Computed values

2H-MoSe2 (P63/mmc, no. 194) / HSEsol / G (polycrystalline average): 31.9 GPa / Young's modulus (isotropic average): 75.6 GPa / Poisson coefficient ν in the isotropic approximation: 0.186 / elastic stiffness constant C11: 200 GPa / elastic stiffness constant C12: 45.6 GPa / elastic stiffness constant C13: 5.8 GPa [experiment: C11 = 191 GPa (single crystal, micro-Brillouin light scattering), C12 = 49 GPa (single crystal, micro-Brillouin light scattering)]
half-Heusler ErPdBi / SCAN / G (polycrystalline average): 47.9 GPa / Young's modulus (isotropic average): 123 GPa / Poisson coefficient ν in the isotropic approximation: 0.286 / elastic stiffness constant C11: 156 GPa / elastic stiffness constant C12: 65.8 GPa / elastic stiffness constant C13: 65.8 GPa [experiment: Young's modulus = 110 GPa (half-Heusler, polycrystal, PEM)]